Simulation summary

revPBE+D3(BJ) gives the (010) surface of CdP4 (P21/c) (7.7 Å film) (remark: doubtful: the cells may differ in a second way, such as a distortion that only some of them made, so their differences needn't come from the stated change) an ionization energy of 4.76 eV.

PBEsol+D3(BJ) gives the (11-20) surface of rhombohedral Bi (R-3m) (9.2 Å film) a work function of 4.15 eV. Experimentally, Bi (rhombohedral, R-3m) has a work function of 4.4 eV (photoelectric).

MACE-MPA-0+D3(BJ) (machine-learned potential) gives trigonal CdZnO2 (P3m1, trigonal) a volume of 14.2 Å³ per atom.

DFT-PBE predicts that trigonal Al8P3As2Sb3 (P3m1, trigonal) has a lattice constant a of 4.110 Å and a lattice constant c of 27.14 Å.

PBE+D3(BJ) gives an ultrathin sheet of monoclinic WMo2S4Se2 (Cm, monoclinic) (thickness of 2 layers) a hole mass (harmonic mean over directions) of 1.056 m_e.

DFT-PBE predicts that a (10-10)-oriented surface of wurtzite SiGe (P63mc, hexagonal) (H-capped slab of thickness 6.8 Å) has an ionization energy of 4.55 eV.

rVV10 gives the neutral point defect V(Te) (site 1 of 7) in trigonal WMo3SeTe7 (P3m1, trigonal) (simulation box of 36 atoms) a mean outward shift of the defect site's first shell of neighbours of 0.480 Å and a largest shift of a host atom of 1.799 Å.

SevenNet-0 (machine-learned potential) gives a (001)-oriented surface of anatase-type stannic oxide (I41/amd, tetragonal) (10.4-Å-thick slab) a surface energy of 1.30 J/m².

SCAN gives monoclinic Nb2W2S6TeSe (Pm, monoclinic) a calculated band gap of 0.00 eV.

DFT-PBE predicts that a (010)-oriented surface of orthorhombic IrPtGe2 (Pmc21, orthorhombic) (18.8-Å-thick slab) has a density of states within about 0.2 eV of the Fermi level of 0.201 states/eV per atom.

MACE-MPA-0 (machine-learned potential) gives tetragonal MnCuCdAl (P4mm, tetragonal) an elastic constant C44 of 68.28 GPa, a Poisson's ratio (Hill average) of 0.308, a longitudinal speed of sound in a polycrystal of 4.679 km/s, a transverse speed of sound in a polycrystal of 2.462 km/s and an elastic Debye temperature of 332.6 K.

PET-OMAD-S (machine-learned potential) gives GaP (C2/m) a volume of 20.1 Å³ per atom. Experiment gives GaP (F-43m) a volume of 20.24 Å³/atom (diffraction).

PET-OMat-S (machine-learned potential) predicts that rhombohedral HfZrV2H8 (R-3m, rhombohedral) has a bulk modulus of 142 GPa.

PET-OMat-S (machine-learned potential) gives orthorhombic Cd2TeSe (Pmc21, orthorhombic) an energy of mixing from CdTe and CdSe in the P63mc structure of 8.197 meV/atom.

DFT-PBE gives a (110)-oriented surface of cubic LiPd2Sb (Fm-3m, cubic) (6.8-Å-thick slab) a density of states within about 0.2 eV of the Fermi level of 0.373 states/eV per atom.

DFT-PBE predicts that monoclinic Al2AsSb (Cm, monoclinic) has a lattice constant a of 21.97 Å, a lattice constant b of 4.230 Å, a lattice constant c of 7.319 Å and a β of the conventional cell of 109.4 °.

DFT-PBEsol gives the neutral point defect V(O) (next to 2 Ir and 1 W) in orthorhombic WIrO4 (Cmmm, orthorhombic) (simulation box of 24 atoms) a density of states within about 0.4 eV of the Fermi level of 0.347 states/eV per atom.

DFT-PBE gives a (001)-oriented surface of rock salt aluminum nitride (8.1-Å-thick slab) an electron affinity of 1.25 eV. In experiments on AlN (P63mc), the electron affinity is 1.9 eV.

DFT-PBE predicts that the neutral point defect V(P) (site 2 of 3) in tetragonal Li3AgBe4P4 (I4mm, tetragonal) (simulation box of 24 atoms) has a mean outward shift of the defect site's first shell of neighbours of 0.005 Å and a largest shift of a host atom of 0.218 Å.

DFT-PBEsol gives the neutral point defect V(Ag) (next to 4 Ca and 8 Sn) in tetragonal CaHfAg2Sn4 (P4/mmm, tetragonal) (simulation box of 32 atoms) a density of states within about 0.4 eV of the Fermi level of 0.452 states/eV per atom.

rSCAN predicts that cubic Al4As3P (P-43m, cubic) (remark: doubtful: it includes the strain energy of another functional's geometry) has an energy of mixing from AlP and AlAs in the F-43m structure of 5.268 meV/atom.

AM05 gives the (11-20) surface of In2GaSb3 (P3m1) (9.0 Å film) a surface energy of 0.40 J/m².

DFT-PBE predicts that a (0001)-oriented surface of trigonal tellurium (9.9-Å-thick slab) has a surface energy of 0.34 J/m².

revPBE gives monoclinic CaY2Te4 (P2/m, monoclinic) (remark: doubtful: it includes the strain energy of another functional's geometry) a formation energy of -1.48 eV per atom.

PW91 gives orthorhombic PZT 50/50 (Pmm2, orthorhombic) a calculated widest gap near the Fermi level of 2.423 eV and a calculated gap between filled and empty levels of 2.423 eV.

PET-MAD-S 1.6+D3(BJ) (machine-learned potential) gives a (100)-oriented surface of tetragonal Mg2SnSiN4 (I-4, tetragonal) (7.1-Å-thick slab) a surface energy of 3.39 J/m².

DFT-PBEsol gives monoclinic Na3AsS2Se2 (P21, monoclinic) a hole mass (harmonic mean over directions) of 0.820 m_e.

MACE-MPA-0 (machine-learned potential) gives the (11-20) surface of 2H-LiNbS2 (P63/mmc) (5.0 Å film) a surface energy of 1.13 J/m².

DFT-r2SCAN predicts that InGa4P2Sb3 (Imm2) (remark: doubtful: the gap is so narrow that the bands may be inverted) has an electron effective mass of 0.04 electron masses.

rev-vdW-DF2 predicts that the neutral point defect V(Te) in trigonal NbWS3Te (P3m1, trigonal) (24-atom supercell, +0.8% in-plane biaxial strain, (0001)-oriented in the ordered crystal's frame) has a mean outward shift of the defect site's first shell of neighbours of -0.085 Å and a largest shift of a host atom of 0.110 Å.

DFT-PBEsol gives the (001) surface of In3GaBi4 (I-42m) (14.7 Å film) a mean distance to the nearest neighbour of 2.982 Å, a distance between the film's outermost nuclei of 13.33 Å and a shortest distance between two atoms of 2.892 Å.

DFT (LDA) gives monoclinic Nb2Sn2S5ClSe2 (Cm, monoclinic) (widely separated impurity pair) a density of states within about 0.4 eV of the Fermi level of 0.414 states/eV per atom.